{"formula": "AgPt4", "sg": "R-3m", "xc": "HSE06", "computed band-gap energy [eV]": 0.0}
{"formula": "Nb3Rh7", "sg": "C2/m", "case": "(100) surface, 13.7 Å film", "xc": "HSE12s", "computed band-gap energy [eV]": 0.0}
{"formula": "ordered PdGe0.5Si0.5", "sg": "P4mm", "xc": "r2SCAN", "computed band-gap energy [eV]": 0.0}
{"formula": "ordered Ir2Te1.25S1.75", "sg": "P1", "xc": "HSE06", "computed band-gap energy [eV]": 0.5}
{"formula": "scheelite-type VScO4", "observed": "VScO4 (I41/amd): optical gap = 3.49 eV (77 K, lowest band of the luminescence excitation spectrum)", "xc": "r2SCAN+D3(BJ)", "computed band-gap energy [eV]": 2.8}
{"formula": "GaNi4Ta", "sg": "C2/m", "case": "(100) facet, t_film = 4.2 Å", "xc": "optB88-vdW", "computed band-gap energy [eV]": 0.0}
{"formula": "Au8Sb", "sg": "I4/mmm", "xc": "r2SCAN", "computed band-gap energy [eV]": 0.0}
{"formula": "ZnAgPO4", "sg": "I-4", "xc": "SCAN+rVV10", "computed band-gap energy [eV]": 2.2}
{"formula": "IrCuS2", "sg": "R-3m", "case": "(11-20) facet, t_film = 3.6 Å", "xc": "HSE06", "computed band-gap energy [eV]": 0.0}
{"formula": "CoAuIn", "sg": "P3m1", "case": "(11-20) surface, 8.9 Å film", "xc": "HSE06", "computed band-gap energy [eV]": 0.0}
{"formula": "Zn10PdNi", "sg": "Imm2", "xc": "HSEsol+SOC", "computed band-gap energy [eV]": 0.0}
{"formula": "Pb4SnGeBr12", "sg": "C2/m", "xc": "rVV10", "computed band-gap energy [eV]": 1.9}
{"formula": "wurtzite AlAs", "sg": "P6_3mc", "case": "(11-20) facet, t_film = 18.0 Å", "observed": "bulk AlAs (phase not stated): band gap = 2.2 eV (at 0 or 4 K)", "xc": "r2SCAN", "computed band-gap energy [eV]": 1.9}
{"formula": "RuP3", "sg": "P-1", "xc": "HSE06", "computed band-gap energy [eV]": 1.9}
{"formula": "Sn2Ge3Se2Te3", "sg": "R3m", "case": "(11-20) surface, 6.3 Å film", "xc": "HSE06", "computed band-gap energy [eV]": 1.0}
{"formula": "MoV2Se6", "sg": "C2/m", "xc": "rVV10", "computed band-gap energy [eV]": 0.0}